Simulation summary

r2SCAN meta-GGA gives CaIrNiP2(100) (space group I-4m2) (5.9 Å film) a surface energy of 1.08 J/m2.
r2SCAN meta-GGA predicts that a neutral Ga vacancy in Ti3GaN2 (space group P63/mmc) (48-atom cell, from the pure elements) has a formation energy of 2.94 eV.
WC gives SrSn2Te3(010) (space group C2/m) (20.5 Å film) (remark: doubtful: it includes the strain energy of another functional's geometry) a surface energy of 0.49 J/m2.
r2SCAN meta-GGA predicts that a neutral Ti-site vacancy in MgHfTi2C (space group P4/mmm) (30-atom cell, from the pure elements) has a formation energy of 3.52 eV.
vdW-DF-cx predicts that a neutral S-site vacancy (next to 2 Nb and 1 V) in NbWV2S8 (space group Pmm2) (24-atom cell) has a density of states within about 0.4 eV of the Fermi level of 0.496 states/eV per atom, a net spin moment of the cell of 0.001 μB and a largest spin moment on one atom of 0.001 μB.
r2SCAN meta-GGA gives Hg substituting for Au (next to 4 In and 4 Sb) in Au3In3BiSb2 (space group P3m1) (1 in 12) a density of states within about 0.4 eV of the Fermi level of 0.386 states/eV per atom.
r2SCAN meta-GGA predicts that the (11-20) surface of SrCuGe (space group P63/mmc) (4.1 Å film) has a density of states within about 0.2 eV of the Fermi level of 1.143 states/eV per atom.
GW (G0W0@r2SCAN) predicts that Ge replacing Pb in PbTi3O7 (space group P21/m) (1 in 4) has a computed widest gap near the Fermi level of 3.284 eV and a computed gap between filled and empty levels of 3.284 eV.
DFT (PBEsol) gives La2PbTiO6 (space group R3) a lattice constant a of 5.890 Å and a lattice constant c of 15.15 Å.
HISS predicts that KBaSb (space group F-43m) has a computed widest gap near the Fermi level of 1.976 eV and a computed gap between filled and empty levels of 1.976 eV.
DFT-LDA predicts that C replacing N in Na5MoNO4 (space group Cmcm) (1 in 4) (remark: doubtful: differences from other cells or methods may come from unequal k-meshes, smearings or other settings) has a largest spin moment on one atom of 0.620 μB.
DFT (PBEsol) predicts that V11Ru(001) (space group Immm) (18.7 Å film) has a density of states within about 0.2 eV of the Fermi level of 1.287 states/eV per atom.
DFT (PBEsol) predicts that YPd2Zn4 (space group P42/mnm) has an elastic constant C33 of 181.5 GPa, an elastic constant C44 of 24.69 GPa, a Poisson's ratio (Hill average) of 0.379, a longitudinal speed of sound in a polycrystal of 4.333 km/s, a transverse speed of sound in a polycrystal of 1.912 km/s and an elastic Debye temperature of 253.6 K.
HISS gives Sb replacing Se (4-fold site) in Np2Se5 (space group P42/nmc) (10% Sb) a net spin moment of the cell of 13.19 μB and a largest spin moment on one atom of 3.627 μB.
r2SCAN meta-GGA gives Se replacing Sn in 2H-SnS2 (1 in 9) (remark: doubtful: it includes the strain energy of another functional's geometry) a substitution energy of 2.61 eV.
HSE06 hybrid DFT predicts that Ge replacing Ga in Cu2InGaTe4 (space group I-42m) (1 in 4) has a computed gap between filled and empty levels of 0.000 eV.
r2SCAN meta-GGA gives Os replacing Fe in SrRuFeO6 (space group P312) (1 in 6) (remark: doubtful: a reported test of magnetic order or of stability may not show what is said of it) a net spin moment of the cell of 32 μB.
HSE06 hybrid DFT gives Ti4WGe3(101) (space group I4/mcm) (9.0 Å film) a computed band gap of 0.00 eV.
r2SCAN+rVV10 predicts that a two-dimensional structure of PdSeO3 (space group C2/m) (2 layers) has a computed band gap of 0.61 eV. In experiments on PdSeO3 (P21/m), the optical gap is 2.71 eV (nanostructure, 2 layers, UV-vis absorption).
HSE06 hybrid DFT predicts that Rh2AgZn3 (space group P4/mmm) (remark: doubtful: it includes the strain energy of another functional's geometry) has a formation energy of -0.44 eV/atom.
PBEsol+D3(BJ) predicts that Rb4TeSSe4 (space group Cm) has a computed band gap of 0.78 eV.
HSE06 hybrid DFT predicts that ZrNH (space group F-43m) has a computed band gap of 2.71 eV.
SCAN predicts that the (11-20) surface of RbBrF6 (space group R-3m) (11.7 Å film) has an electron affinity of 4.16 eV.
r2SCAN meta-GGA gives MnPd2Au (space group P4/mmm) an elastic constant C13 of 140.5 GPa, an elastic constant C33 of 207.6 GPa, an elastic constant C44 of 85.99 GPa, a largest spin moment on one atom of 4.317 μB and a Poisson's ratio (Hill average) of 0.334.